Computed values

Formula, Space group, Case, observed, Method, Remark, Result
half-Heusler MgNiBi, -, -, a = 6.15 Å (C1), PBEsol, -, unit-cell parameter a 6.1803 Å
w-AlN:In with In at 41.7% of cation sites, -, "unstressed, disorder represented by a single Al28In20N48 quasirandom cell", -, LDA, not checked against measurements, a lattice parameter 3.253 Å; c 5.257 Å
polar orthorhombic (Pca21) Hf0.5Zr0.5O2 with Ca on 6.25% of the cation sites and Nb on 12.5% of the cation sites, -, "unstressed, disorder represented by a single Hf13Zr13Nb4Ca2O64 quasirandom cell", -, r2SCAN, not checked against measurements, a lattice parameter 5.275 Å; b lattice parameter 5.045 Å; c 5.088 Å
GaN in the NaCl (B1) structure containing 33.3% zinc and 16.7% niobium on the metal sites, -, "unstressed, disorder represented by a single Ga24Zn16Nb8N48 quasirandom cell", -, r2SCAN, not checked against measurements, a lattice parameter 4.317 Å
wurtzite GaN with La on 8.33% of the cation sites, -, "stress-free, one quasi-random Ga44La4N48 cell", -, HSE06, not checked against measurements, a lattice parameter 3.257 Å; c 5.252 Å
random hcp Ru0.667Mo0.333 alloy, -, -, -, r2SCAN, -, "a0 2.740 Å; lattice constant c 4.372 Å; average Mo-Mo bond length 2.775 Å; ⟨r_Mo-Ru⟩, mean bond length 2.717 Å; average Ru-Ru bond length 2.709 Å"
layered hexagonal (held flat) ZnO, -, clamped to the wurtzite phase's (0001) plane at +2% biaxial strain, -, r2SCAN+rVV10, not checked against measurements, a lattice parameter 3.290 Å; c 4.678 Å
"Al0.75Sc0.25N with 18.8% cation-site Hf doping compensated by 6.25% cation-site vacancies in the layered-hexagonal (h-BN-type) phase, layers held planar", -, "unstressed, disorder represented by a single Al24Sc12Hf9N48 quasirandom cell", -, PBEsol, not checked against measurements, a lattice parameter 3.490 Å; c 4.364 Å
"Sc-doped layered hexagonal AlN (41.7% of cation sites, layers held flat)", -, "epitaxial constraint: wurtzite-phase (0001), biaxial strain +2%, single quasirandom configuration, Al28Sc20N48", -, r2SCAN, not checked against measurements, a lattice parameter 3.373 Å; c 4.423 Å
polar orthorhombic (Pca21) ZrO2 with Y on 6.25% of the cation sites and compensating vacancies on 1.56% of the O sites, -, "(111) film at +1% biaxial strain, one quasi-random Zr30Y2O63 cell", -, LDA, not checked against measurements, a lattice parameter 5.236 Å; b lattice parameter 5.052 Å; c 5.079 Å
ScNi2Si2, "I4/mmm, tetragonal", -, "a = 3.806, c = 9.579 Å (tetragonal)", RPBE, -, unit-cell parameter a 3.8489 Å; lattice constant c 9.673 Å
YIrSn, "Pnma, orthorhombic", b is the shortest and c the longest lattice vector, "a = 6.936, b = 4.516, c = 7.968 Å (Guinier powder X-ray diffraction, on the paper's own axes)", r2SCAN, -, unit-cell parameter a 6.998 Å; b lattice parameter 4.551 Å; lattice constant c 7.990 Å
"calcium- and hafnium-codoped wurtzite GaN, with 8.33% and 8.33% of cation sites occupied, respectively", -, "(0001) epitaxial film, -2% biaxial strain, alloy modeled by one Ga40Ca4Hf4N48 SQS", -, LDA, not checked against measurements, a lattice parameter 3.171 Å; c 5.260 Å
w-ZnO:Be with Be at 8.33% of cation sites, -, "(0001) epitaxial film, 0% biaxial strain, alloy modeled by one Zn44Be4O48 SQS", -, r2SCAN+rVV10, not checked against measurements, a lattice parameter 3.178 Å; c 5.123 Å
"ZrO2:Ca (Pca2₁, 3.12% cation-site substitution, 1.56% of O sites vacant for charge balance)", -, "(001) epitaxial film, -3% biaxial strain, alloy modeled by one Zr31CaO63 SQS", -, PBEsol, not checked against measurements, a lattice parameter 5.101 Å; b lattice parameter 4.903 Å; c 5.201 Å
layered hexagonal (held flat) Al0.67Sc0.33N with Be on 18.8% of the cation sites and compensating vacancies on 6.25% of the N sites, -, "stress-free, one quasi-random Al23Sc16Be9N45 cell", -, PBEsol, not checked against measurements, a lattice parameter 3.409 Å; c 4.232 Å
zinc blende AlN with Ca on 33.3% of the cation sites and V on 16.7% of the cation sites, -, "stress-free, one quasi-random Al24Ca16V8N48 cell", -, r2SCAN+rVV10, not checked against measurements, a lattice parameter 4.654 Å
HfO2 in the polar orthorhombic Pca2_1 structure with W replacing 6.25% of the cations and 3.12% of the cation sites left empty for charge compensation, -, "unstressed, disorder represented by a single Hf29W2O64 quasirandom cell", -, r2SCAN+rVV10, not checked against measurements, a lattice parameter 5.234 Å; b lattice parameter 4.998 Å; c 5.031 Å
a (001) superlattice of anatase TiO2 and ZrO2, -, "3 and 1 cation planes in turn, stress-free, space group P21, the ideal anatase cell's axes a ≤ b", -, LDA, not checked against measurements, unit cell parameter a 3.795 Å; b-axis lattice constant 3.795 Å; lattice constant c 9.768 Å; cell volume per formula unit 35.17 Å³; maximum lattice angle deviation from 90° 0.1 °
zb-GaN:Sc with Sc on 33.3% of cation sites, -, "unstressed, disorder represented by a single Ga32Sc16N48 quasirandom cell", -, r2SCAN+rVV10, -, a lattice parameter 4.614 Å
MgNi2Sn, Fm-3m, -, a = 6.109 Å (Cu2AlMn type (L21)), RPBE, -, unit-cell parameter a 6.2429 Å
6.25 cat% La-doped polar orthorhombic ZrO2 (Pca21) with charge-compensating vacancies on 1.56% of the oxygen sites and dopants sequentially filling neighboring cation layers perpendicular to the c axis, -, "Zr30La2O63 periodic cell, no epitaxial constraint, relaxed lattice", -, LDA, not checked against measurements, a lattice parameter 5.224 Å; b lattice parameter 5.057 Å; c 5.071 Å
perovskite SrTiO3 with 1 Hf for Ti in 4 formula units, -, "(001) film at +1% biaxial strain, space group P1, pseudocubic axes a ≤ b", -, PBEsol, not checked against measurements; for one orientation of the dopants, unit cell parameter a 3.981 Å; b-axis lattice constant 3.981 Å; lattice constant c 3.924 Å; cell volume per formula unit 62.20 Å³; average bond angle at the anions bridging octahedra 165.1 °; maximum lattice angle deviation from 90° 0.1 °
w-GaN:Lu with Lu at 16.7% of cation sites, -, "(0001) epitaxial film, +3% biaxial strain, alloy modeled by one Ga40Lu8N48 SQS", -, r2SCAN, not checked against measurements, a lattice parameter 3.371 Å; c 5.122 Å
polar orthorhombic HfO2 with Ce substituting for 6.25% of the cations, -, "(111) epitaxial film, 0% biaxial strain, alloy modeled by one Hf30Ce2O64 SQS", -, r2SCAN, not checked against measurements, a lattice parameter 5.264 Å; b lattice parameter 5.063 Å; c 5.093 Å
"In-doped layered hexagonal Al0.75Sc0.25N (8.33% of cation sites, layers held flat)", -, "unstressed, disorder represented by a single Al32Sc12In4N48 quasirandom cell", -, r2SCAN+rVV10, not checked against measurements, a lattice parameter 3.431 Å; c 4.322 Å
Ti-doped rocksalt GaN with Ti on 12.5% of cation sites and charge-compensating cation vacancies on 4.17%, -, "unstressed, disorder represented by a single Ga40Ti6N48 quasirandom cell", -, r2SCAN, not checked against measurements, a lattice parameter 4.225 Å
polar orthorhombic (Pca21) HfO2 with Al on 3.12% of the cation sites and Nb on 3.12% of the cation sites, -, "stress-free, one quasi-random Hf30AlNbO64 cell", -, r2SCAN+rVV10, not checked against measurements, a lattice parameter 5.230 Å; b lattice parameter 5.000 Å; c 5.033 Å
zb-Al0.67Sc0.33N:Y with Y on 16.7% of cation sites, -, "unstressed, disorder represented by a single Al24Sc16Y8N48 quasirandom cell", -, LDA, not checked against measurements, a lattice parameter 4.631 Å
rock salt-type AlN:B (2.08% of cations), -, "unstressed, disorder represented by a single Al47BN48 quasirandom cell", -, r2SCAN, not checked against measurements, a lattice parameter 4.041 Å
GaN in the NaCl (B1) structure containing 4.17% zinc and 2.08% niobium on the metal sites, -, "unstressed, disorder represented by a single Ga45Zn2NbN48 quasirandom cell", -, PBEsol, not checked against measurements, a lattice parameter 4.232 Å
"TiO2 (anatase, 12 f.u.) with Ti partially replaced by 2 Zn and 4 Ta", -, "stress-free P-1 cell, most stable atomic arrangement found, axes from the ideal anatase unit cell (a ≤ b)", -, PBEsol, not checked against measurements, unit cell parameter a 3.804 Å; b-axis lattice constant 3.804 Å; lattice constant c 9.968 Å; cell volume per formula unit 36.06 Å³; maximum lattice angle deviation from 90° 0.1 °